PBE gives the (11-20) surface of MoTiC (P3m1, No. 156) (6.0 Å thick layer) a γ_surf of 3.03 J/m2.
PBE predicts that the (111) surface of fcc elemental tin (16.4 Å thick layer) has a γ_surf of 0.30 J/m2. Measurements on Sn (I41/amd) find a mean surface energy of 0.68 J/m² (solid at melting point).
PBEsol predicts that Cd substituting for Cu in LiCuBr2 (Pmn21) (12.5% Cd) has a cell length a of 4.078 angstrom, a b of 6.969 angstrom, a c lattice constant of 6.697 angstrom, a mean distance between the dopant and its 4 nearest neighbours of 2.858 angstrom and a ΔV_atom/V_atom of 4.003 %.
r2SCAN+D4 gives In8La6ICl (I4/m, No. 87) (remark: doubtful: it includes the strain energy of another functional's geometry) a formation energy per atom of -1.02 eV/atom.
PBE predicts that Pb2SSe (R-3m) has a calculated largest eigenvalue gap in the neighborhood of the Fermi level of 0.267 eV and a calculated HOMO-LUMO energy gap ΔEHL of 0.267 eV. When PbS0.5Se0.5 (alloy, Fm-3m) is measured, the band gap is 0.33 eV (300 K).
PBE predicts that the (110) surface of L10 NiFe (P4/mmm) (5.2 Å film) has a N(E) within ~0.2 eV of EF of 0.999 states/eV per atom and a largest local spin magnetic moment μ_spin of 3.068 μB.
PBE predicts that the (100) surface of NbVO5 (Pmn21) (5.6 Å film) has a γ_surf of 0.39 J/m2.
optB88-vdW predicts that ordered Sc0.6Al0.4N (C2/m, No. 12) (remark: doubtful: it includes the strain energy of another functional's geometry) has a formation energy per atom of -1.81 eV/atom.
PET-OMat-S (machine-learned potential) predicts that CoMnLi2As2 (P-4m2, No. 115) (remark: without LO-TO splitting) has a highest phonon wavenumber at q = 0 (without LO–TO splitting) of 337 cm⁻¹.
rSCAN predicts that a 2D form of ZrSeTe (R3m, No. 160) (1 monolayer) (remark: doubtful) has a conduction band minimum below the vacuum level of 5.25 eV.
PBEsol predicts that a (001) slab of zinc tin antimonide (thickness: approx. 14 Å) has a N(E) within ~0.2 eV of EF of 0.366 states/eV per atom.
r2SCAN gives a Ta-on-Hf substitution in ordered Hf0.25Ti0.75 (P4/mmm, No. 123) (1 out of 8) a substitution energy E_sub of 0.06 eV.
PBE+D3(BJ) gives a 2D form of GaIn2Te4 (P3m1, No. 156) (1 monolayer) (remark: doubtful) a work function of 4.05 eV.
PBE predicts that C15 Co2Nb (Fd-3m, No. 227) has a cell length a of 6.731 angstrom. As measured, Co2Nb (Fd-3m) has a = 6.758 Å (C15 Cu2Mg type).
r2SCAN predicts that Tl3SiF7 (P4/mbm, No. 127) has a volume of 16.4 Å^3/atom.
HSE06@PBE gives the (11-20) surface of GaLiAsI (R3m, No. 160) (10.4 Å thick layer) a calculated direct band gap of 1.701 eV.
PBEsol gives the (100) surface of gamma-Ni3Mo (6.3 Å thick layer) a γ_surf of 2.59 J/m2.
PBE0@PBE predicts that a sheet of InGa5Te6 (Cm) (1 layer) has a conduction band minimum below the vacuum level of 3.21 eV.
PBE predicts that K2Pb2PSb (P3m1) has a cell length a of 4.440 angstrom and a c lattice constant of 12.68 angstrom.
AM05 gives ZrHfGeSiO8 (I-4, No. 82) a calculated bandgap energy of 3.97 eV.
PBEsol gives the (11-20) surface of wurtzite indium monoarsenide (4.3 Å thick layer) a γ_surf of 0.43 J/m2. When InAs (F-43m) is measured, the surface energy is 0.43 J/m² (single crystal, (110) face, indentation).
MACE-MPA-0 (machine-learned potential) predicts that the (110) surface of PtCo2Fe (Pmmm, No. 47) (8.4 Å thick layer) has a γ_surf of 1.79 J/m2.
PET-OMat-S (machine-learned potential) gives Pb2CdCl6 (P-31m, No. 162) a GH of 10.84 GPa, an E_VRH of 29.25 GPa, a stiffness matrix element C11 of 48.39 GPa, a stiffness matrix element C12 of 28.42 GPa, a stiffness matrix element C13 of 26.02 GPa and a stiffness matrix element C33 of 37.34 GPa.
GFN1-xTB (tight binding) gives a neutral Mo-on-Nb antisite in MoNbSe4 (P-6m2, No. 187) (24-atom supercell) a N(E) within ~0.4 eV of EF of 0.426 states/eV per atom.
PBE0@PBE predicts that cubic BaZrO3 (Pm-3m) has a calculated bandgap energy of 5.70 eV. When it is measured, the band gap is 5.3 eV (cubic perovskite).
PBEsol predicts that CdMg2O3 (R3) has a formation energy per atom of -2.09 eV/atom.
PBE predicts that NbTaLiNaS6 (R3, No. 146) has a conduction-band effective mass of 0.61 m_e.
r2SCAN gives In3Ga3Sb2As4 (Cm) a cell length a of 7.397 angstrom, a b of 12.81 angstrom, a c lattice constant of 7.423 angstrom, a crystallographic density Dx of 5.489 g/cm^3, an average nearest-neighbour interatomic distance of 2.547 angstrom and a conventional unit-cell parameter β of 109.4 degrees.
HSE06@PBE gives a neutral vacant Ga site (next to 1 Ga, 2 S and 1 Se) in a sheet of ordered GaSe0.5S0.5 (36-atom supercell) (remark: doubtful) a conduction band minimum below the vacuum level of 5.86 eV.
PBEsol predicts that potassium hexafluorobromate(V) (R-3, No. 148) has a volume of 15.1 Å^3/atom.
HSE06@PBE gives the (11-20) surface of Zn2SSe (P3m1) (7.9 Å film) an ionization potential of 6.74 eV.
PET-OMat-S (machine-learned potential) predicts that the (010) surface of CrZr4N5 (Immm, No. 71) (4.5 Å thick layer) has a γ_surf of 1.05 J/m2.